First-principles data

Q: What does r2SCAN meta-GGA give for lanthanum trihydride(1 1 0) in Fm-3m (5.8 Å film)?
A: The ionization potential is 2.71 eV.

Q: What does vdW-DF give for tantalum pentoxide(0 1 0) in Cmmm (19.5 Å film)?
A: The ionization potential is 5.57 eV.

Task: estimate the r2SCAN+rVV10 result for a sheet of r-BN in R3m (2 layers) (remark: doubtful).
Answer: ionization potential 6.09 eV

Task: estimate the DFT-LDA result for rock-salt tin telluride(1 1 0) (9.0 Å film).
Answer: ionization potential 4.72 eV

Q: What does GGA-PBE give for the (100) surface of Ga4AlAs5 in I-4 (13.5 Å film)?
A: The ionization potential is 4.51 eV.

Task: estimate the HSE06@PBE result for the (110) surface of 3C-SiC in F-43m (7.7 Å film, hydrogen-capped).
Answer: ionization potential 5.74 eV

Q: What does GGA-PBE give for the (11-20) surface of PbSnSSe in R3m (8.5 Å film)?
A: The ionization potential is 4.53 eV.

Q: What does DFT-LDA give for potassium hexafluorobromate(11-20) in R-3 (7.6 Å film)?
A: The ionization potential is 9.10 eV.

Task: estimate the HSE03 result for hafnium titanate(1 0 0) in I-4m2 (5.8 Å film) (remark: doubtful: the cells may differ in a second way, such as a distortion that only some of them made, so their differences needn't come from the stated change).
Answer: ionization potential 7.49 eV

Q: What does AM05 give for the (001) surface of rock-salt RbF in Fm-3m (14.4 Å film)?
A: The ionization potential is 5.35 eV.

Q: What does r2SCAN meta-GGA give for a 2D form of ReNa2I6?
A: The ionization potential is 6.54 eV.

Q: What does GGA-PBEsol give for gold(III) oxide(0 1 0) in Fdd2 (9.6 Å film)?
A: The ionization potential is 6.55 eV.

Q: What does HSE06@PBE give for the (001) surface of Ag2CO3 in P21/m (4.9 Å film)?
A: The ionization potential is 6.85 eV.

Q: What does RPBE give for rutile titanium dioxide(1 1 0) (13.1 Å film)?
A: The ionization potential is 7.04 eV.
When it is measured, the ionisation energy is 8.2 eV ((110) face).

Q: What does GGA-PBEsol give for Ruddlesden-Popper barium orthoplumbate(0 0 1) (13.3 Å film)?
A: The ionization potential is 4.06 eV.

Q: What does DFT-LDA give for the (10-10) surface of Cu2InAlO4 in P-3m1 (5.3 Å film)?
A: The ionization potential is 5.41 eV.

Q: What does GGA-PBE give for rutile-type silica(0 0 1) (12.1 Å film)?
A: The ionization potential is 6.71 eV.
Experimentally, SiO2 (amorphous) has an ionisation energy of 9.4 eV.

Q: What does GGA-PBEsol give for Zn3Be3S4Se2(0 1 0) in Cm (16.8 Å film)?
A: The ionization potential is 6.12 eV.

Task: estimate the HSE06 hybrid DFT result for gallium antimonide-I(1 1 0) (8.6 Å film).
Answer: ionization potential 4.89 eV
In the lab, it shows an ionisation energy of 4.76 eV (single crystal, (110) face, photoelectric threshold).

Q: What does GGA-PBEsol give for the (001) surface of AgP2 in P21/c (14.2 Å film)?
A: The ionization potential is 5.22 eV.

Task: estimate the WC result for InScN2(1 1 0) in P4/mmm (4.6 Å film).
Answer: ionization potential 3.82 eV

Q: What does GGA-PBE give for GaInS2(1 0 0) in Pmn21 (3.8 Å film)?
A: The ionization potential is 5.45 eV.

Task: estimate the DFT-LDA result for a 2D form of 3R-tungsten disulfide in R3m (1 layer).
Answer: ionization potential 5.93 eV
When WS2 (R3m) is measured, the ionisation energy is 5.74 eV (film, 1 layer).

Q: What does rSCAN give for SrSbBr(1 0 0) in Fdd2 (6.2 Å film) (remark: doubtful: the cells may differ in a second way, such as a distortion that only some of them made, so their differences needn't come from the stated change)?
A: The ionization potential is 4.33 eV.

Task: estimate the r2SCAN+D3(BJ) result for cotunnite-type thorium disulfide(0 0 1) (4.3 Å film).
Answer: ionization potential 7.14 eV

Task: estimate the GGA-PBE result for the (100) surface of LiBeAs in P4/nmm (3.7 Å film).
Answer: ionization potential 3.87 eV

Task: estimate the rSCAN result for AlGaNP(11-20) in P3m1 (10.6 Å film).
Answer: ionization potential 5.32 eV

Task: estimate the RPBE result for the (100) surface of Al3P2As in Pmn21 (7.9 Å film).
Answer: ionization potential 5.58 eV

Task: estimate the r2SCAN meta-GGA result for a sheet of MgTiO3.
Answer: ionization potential 5.45 eV

Task: estimate the GGA-PBEsol result for the (001) surface of BaGeO3 in P212121 (6.4 Å film).
Answer: ionization potential 5.34 eV

Q: What does DFT-LDA give for a 2D form of BiSbTe3 in R3m (2 layers)?
A: The ionization potential is 5.07 eV.

Task: estimate the rVV10 result for a sheet of AlGa2N3 in Fmm2 (2 layers).
Answer: ionization potential 5.52 eV